Simulation summary

Within r2SCAN+D3(BJ), ZnCa2O3 [Immm, orthorhombic] is found to have a mean electron effective mass of 0.38 electron masses. Within revTPSS, AlAgPdHf [P-43m, cubic] is found to have a density of states within about 0.4 eV of the Fermi level of 0.413 states/eV per atom. Within r2SCAN meta-GGA, V5Te4 [I4/m, tetragonal] (at 3 GPa) (remark: doubtful) is found to have a change in volume of -5.359 %. Experiment gives unstrained PdMn (CuAuI type, P4/mmm) an ordered moment of 4.4 μB (for Mn, 298 K, neutron diffraction). B2 PdMn (-2.4% biaxial strain in the (001) plane) was studied in OFR2 (remark: not the ground state), where its density of states within about 0.2 eV of the Fermi level equals 0.436 states/eV per atom, its mean Fermi velocity equals 5.557 10⁵ m/s, its spin polarisation near the Fermi level equals -41.06 %, its largest spin moment on one atom equals 4.013 μB and its mean in-plane stress, positive in tension equals 1.396 GPa. ZnPt4Hf2Mg [R-3m, rhombohedral] (-1.2% uniaxial strain along [0001]) was studied in HSE06 hybrid DFT, where its volume equals 17 Å³ per atom. Within PET-OMat-S (machine-learned potential), CuCo2NbTi [Ama2, orthorhombic] is found to have a transverse speed of sound in a polycrystal of 2.601 km/s and an elastic Debye temperature of 363.5 K. Within r2SCAN+D3(BJ), AuSe2Br6 [P-1, triclinic] (at 3 GPa) is found to have a density of states within about 0.2 eV of the Fermi level of 0.301 states/eV per atom. Li4HF3 [Pm-3m, cubic] (-0.75% uniaxial strain along [111]) was studied in HSE06 hybrid DFT, where its lattice constant a equals 4.005 Å, its density equals 2.217 g/cm³, its mean distance to the nearest neighbour equals 2.002 Å, its shortest distance from Li to its first shell of neighbours equals 2.002 Å, its longest distance from Li to its first shell of neighbours equals 2.002 Å and its mean transverse strain equals 0.096 %. Within PET-OMat-S (machine-learned potential), InPSTe2 [Imm2] (at 2 GPa) is found to have a volume of 25 Å³ per atom. In experiments on unstrained CV2 (Pbcn), the volume is 10.99 Å³/atom (diffraction). Within GFN1-xTB (tight binding), CV2 [P-3m1, trigonal] (+1.2% uniaxial strain along [0001]) is found to have a volume of 11 Å³ per atom. Within PBE+U, MnV2Na3O6 [P-1, triclinic] is found to have a lattice constant a of 3.026 Å, a lattice constant b of 6.469 Å and a lattice constant c of 7.227 Å. Within r2SCAN meta-GGA, InCaSb [P63/mmc, hexagonal] (at 2 GPa) is found to have a lattice constant a of 5.238 Å, a lattice constant c of 6.918 Å, a density of 5.589 g/cm³, a mean distance to the nearest neighbour of 3.169 Å and a mean distance from the Sb site to its 3 nearest neighbours of 3.024 Å. Within r2SCAN meta-GGA, B2 strontium telluride (at 3 GPa) is found to have a hole mass (harmonic mean over directions) of 0.259 m_e and a median energy of the optical transitions of 4.884 eV. SnCl3F3Si [C2/m] was studied in rVV10, where its mean electron effective mass equals 0.87 electron masses. Ga4Al3N4P3 [Imm2, orthorhombic] was studied in r2SCAN+rVV10, where its density equals 4.153 g/cm³, its mean distance to the nearest neighbour equals 2.080 Å, its lattice constant a equals 3.475 Å, its lattice constant b equals 3.477 Å, its lattice constant c equals 33.67 Å and its mean distance from the Ga site to its first shell of neighbours equals 2.014 Å. ZrV2N [Cmmm] was studied in DFT (PBEsol), where its density of states within about 0.2 eV of the Fermi level equals 1.062 states/eV per atom and its mean Fermi velocity equals 2.111 10⁵ m/s. SrPb4Te5 [R-3m, rhombohedral] (+1.6% biaxial strain in the (0001) plane, other dimensions held) was studied in HSE06 hybrid DFT, where its calculated band gap equals 1.5 eV. Within r2SCAN meta-GGA, Ti2ZnGa [P4/mmm] (+2.4% biaxial strain in the (001) plane) is found to have a density of states within about 0.2 eV of the Fermi level of 0.791 states/eV per atom, a mean Fermi velocity of 2.647 10⁵ m/s, an energy relative to the unstrained cell of 5.293 meV/atom and a mean in-plane stress, positive in tension of 2.613 GPa. Within r2SCAN+D3(BJ), C3H3BrN2O3 [P21/m] (+1% biaxial strain in the (100) plane, other dimensions held) is found to have a calculated band gap of 3.3 eV. Within r2SCAN+rVV10, ZnPb2O2Cl2 [C2/m, monoclinic] is found to have a formation energy of -1.5 eV per atom. Within DFT (PBEsol), Hg2Mn2SeTe3 [Cm, monoclinic] (remark: doubtful: it relaxed to a cell whose proportions differ from the given one's by over 8%) is found to have a net magnetic moment of 1.2 μB per atom. In experiments on LiTaO3 (R3c), the band gap is 4.7 eV. LiTaO3 [Pm-3m] was studied in B3LYP, where its calculated band gap equals 4.1 eV. When unstrained Cu3SbS4 (famatinite, I-42m) is measured, the band gap is 0.74 eV (298 K). famatinite Cu3SbS4 [I-42m, tetragonal] (+1% uniaxial strain along [001]) was studied in HSE06 hybrid DFT (remark: doubtful), where its calculated band gap equals 0.5 eV. Ni3Ir4V [I4/mmm, tetragonal] was studied in v2-sregTM, where its density of states within about 0.2 eV of the Fermi level equals 1.087 states/eV per atom.